With DFT-r2SCAN, we obtain for Na2Hg3Ge2 in R-3m a shear modulus of 5 GPa and a Young's modulus of 14 GPa.
Calculations on cadmium germanium diarsenide in P-4m2, tetragonal with DFT-r2SCAN yield a shear modulus of 26 GPa and a Young's modulus of 69 GPa. Experiment gives CdGeAs2 (I-42d) a shear modulus of 29.5 GPa and a Young's modulus of 76.2 GPa.
Calculations on YPt in Cmcm, orthorhombic with DFT-r2SCAN yield a shear modulus of 34 GPa and a Young's modulus of 93 GPa.
With r2SCAN+rVV10, we obtain for CuZnIn in Imma, orthorhombic a shear modulus of 22 GPa and a Young's modulus of 61 GPa.